HSE06+D3(BJ) gives C22H18O2 (space group #2) (at 0.5 GPa) (remark: doubtful: the cell isn't fully relaxed) a volume per atom of 8.8 A^3/atom. Experimentally, C22H18O2 (P-1) at ambient pressure has a volume of 9.35 Å³/atom (100 K, diffraction).
PBEsol predicts that SrMg2Cd2 (space group I4/mmm) has a volume per atom of 26.6 A^3/atom.
PET-OMat-S (machine-learned potential) predicts that Ni3PdPt4Pb4 (space group I4mm) (+1.5% biaxial strain in the (100) plane) has a volume per atom of 18.4 A^3/atom.
r2SCAN gives Rb2PbSe2O8 (space group #166) a volume per atom of 16.4 A^3/atom.
r²SCAN+D3(BJ)-ATM predicts that C14H4S12 (space group #2) (-1.2% biaxial strain in the (010) plane) has a volume per atom of 15.1 A^3/atom. In experiments on unstrained C14H4S12 (P-1), the volume is 15.67 Å³/atom (292 K, diffraction).
r2SCAN gives cubic antiperovskite Ca3GeO a volume per atom of 20.8 A^3/atom. In experiments on it, the volume is 21.14 Å³/atom (diffraction).
HSE06+D3 gives C16H11BrO (space group #14) a volume per atom of 10.6 A^3/atom. Measurements on it find a volume of 10.64 Å³/atom (153 K, diffraction).
MACE-MPA-0 (machine-learned potential) predicts that Ba3Ga2Ge2 (space group #71) (-2.4% biaxial strain in the (001) plane) has a volume per atom of 30.5 A^3/atom.
PET-OMat-S+D3(BJ) (machine-learned potential) predicts that Sr3ZnS4 (space group #123) has a volume per atom of 24.6 A^3/atom.
PBEsol predicts that SnGe11Si2 (space group #160) has a volume per atom of 23.2 A^3/atom.
rev-vdW-DF2 predicts that ZrNAt (space group Pmmn) has a volume per atom of 25.4 A^3/atom.
r2SCAN predicts that NiAu8 (space group #139) has a volume per atom of 16.8 A^3/atom.
PBEsol predicts that ZnHgAs2P2 (space group C2) (C2 order with 50% unlike pairs) has a volume per atom of 21.3 A^3/atom.
PET-MAD-S 1.6 (machine-learned potential) predicts that GeSi6C (space group #38) (-0.75% uniaxial strain along [001]) has a volume per atom of 17.6 A^3/atom.
HSE06 predicts that NaRa2ReO6 (space group #225) has a volume per atom of 15.0 A^3/atom.
HSE06+D3 predicts that SbAs3Se6 (space group P21/m) has a volume per atom of 25.4 A^3/atom.
HSE06 predicts that LaMoN3 (space group #11) has a volume per atom of 16.7 A^3/atom.
MACE-MPA-0 (machine-learned potential) predicts that Co2Pd2Cu3 (space group #44) (-1% uniaxial strain along [100]) has a volume per atom of 12.8 A^3/atom.
PBEsol gives Hg4SnSe5 (space group R-3m) a volume per atom of 23.5 A^3/atom.
r2SCAN gives Ti3Ir2PdGaAl2 (space group Amm2) a volume per atom of 15.2 A^3/atom.
r2SCAN gives Gd2Mn2O7 (space group C2/m) (-2.4% uniaxial strain along [100]) a volume per atom of 14.7 A^3/atom.
PBEsol gives WAu5 (space group #189) (+1.2% biaxial strain in the (0001) plane) a volume per atom of 17.1 A^3/atom.
r2SCAN predicts that Cd2Zn2Se3Te (space group #5) has a volume per atom of 27.0 A^3/atom.
r2SCAN gives MnCo2Al (space group P4/mmm) a volume per atom of 11.4 A^3/atom.
MACE-MPA-0 (machine-learned potential) predicts that Mn5Co6Si (space group #71) (+3% biaxial strain in the (001) plane) has a volume per atom of 12.1 A^3/atom.
PBEsol gives NbTi2Si3C6 (space group P3m1) a volume per atom of 11.8 A^3/atom.
r2SCAN predicts that TaCuAgAl (space group #216) has a volume per atom of 15.5 A^3/atom.
LDA predicts that MgSc2Ir (space group #123) has a volume per atom of 19.2 A^3/atom.
r2SCAN predicts that Sb2O2Se (space group Immm) has a volume per atom of 20.7 A^3/atom.
HSE06+D3 gives ordered Zr0.75Ti0.25S2 (space group #166) a volume per atom of 22.8 A^3/atom.
r2SCAN predicts that brownmillerite Sr2In2O5 (space group #46) (-0.8% biaxial strain in the (100) plane) has a volume per atom of 15.6 A^3/atom. As measured, unstrained Sr2In2O5 (Ima2) has a volume of 15.46 Å³/atom (diffraction).
LDA predicts that HfTe (space group #109) has a volume per atom of 22.4 A^3/atom.